Calculated properties

Formula  Space group  Case  Theory  Remark  Net moment [μB per atom]  experiment
Pb3MnNb2O9  Cm  -  PBE+U  -  0.33  -
L12 FePd₃  -  +2.4% biaxial (001) strain at constant perpendicular cell length  WC  -  1.08  unstrained FePd3 (Cu3Au type, Pm-3m): saturation moment per atom = 1.06 μB (300 K)
Fe₄HfTa  No. 186  biaxial ε∥ = +1.5%, (0001) plane  GGA-PBEsol  -  1.01  -
Fe₃Ni₈Pt  No. 47  -  GGA-PBEsol  -  1.14  -
NbSe₄V  No. 65  -  LDA  -  0.04  -
NaO₄SnV  No. 26  -  r²SCAN  -  0.00  -
Fe2GaP  P21  -  GGA-PBEsol  -  0.51  -
Sr4CoNbO8  Cmmm  -  r²SCAN  -  0.00  -
AsFeMn  No. 189  biaxial ε∥ = -2%, (0001) plane  GGA-PBEsol  -  1.37  -
AlFe₆SbZr₄  No. 164  ↑↓↑↓ spin stacking of (0001) planes  LDA  -  0.00  -
FeLa₂O₆Ti  No. 123  -  r²SCAN  doubtful  0.40  -
NiPt  P3m1  -  GGA-PBE  -  0.49  NiPt (disordered, Fm-3m): saturation moment per atom = 0.25 μB (disordered, vibrating sample magnetometer)
CoF₆Ni₂  No. 136  -  r²SCAN  -  0.00  -
SnTe₄V  No. 10  -  LDA  -  0.00  -
FeLaO₃  No. 156  -  PW91+U  -  1.00  FeLaO3 (orthorhombic perovskite, Pnma): saturation moment per atom = 0.0088 μB (single crystal, in a saturating field, weak ferromagnetic moment of canted antiferromagnet, bulk)
CuO₆WZr  No. 102  biaxial ε∥ = +2%, (110) plane  LDA+U  doubtful  0.11  -
Fe4STe3  I4mm  -  LDA  -  0.88  -
CrHg₂O₄  No. 139  -  TPSS  -  0.16  -
FeMnO₆P₂  No. 146  -  r²SCAN  -  0.10  -
Co₂RhRu  No. 8  biaxial ε∥ = -2%, (010) plane  GGA-PBEsol  -  0.72  -
B20 MnSi  P213  +1.6% uniaxial strain along [111]  PW91  -  0.48  unstrained MnSi (cubic B20, P213): saturation moment per atom = 0.2 μB (single crystal, SQUID magnetometry)
CoCuO₈Rh₄  No. 216  -2.25% uniaxial strain parallel to [001]  GGA-PBEsol  -  0.25  -
Al₂LaO₆Ti  No. 121  -  GGA-PBE  -  0.10  -
Ca4AuMnO6  Cmcm  -  r²SCAN  -  0.33  -
B₂Ba₃O₁₂V₃  No. 189  -  r²SCAN  -  0.15  -
Co₃Pd  No. 166  biaxial ε∥ = -1.5%, (0001) plane  rSCAN  -  1.49  -
CrSb3Fe2O9  C2/m  -  r²SCAN  -  0.00  -
MnPtS2  P-3m1  -  SCAN  not the ground state  0.00  -
S₅SeSn₂V  No. 156  -2.4% [1-100] uniaxial strain, lateral dimensions fixed  HSEsol  -  0.12  -
V2SSe3  P3m1  -2% biaxial strain in the (0001) plane  r2SCAN+rVV10  -  0.32  -
Ba₃CoO₆Rh  No. 15  -  r²SCAN  -  0.36  -
MnP-type FeP  No. 62  +2.25% shear, axes [010] and [001]  GGA-PBEsol  -  0.00  -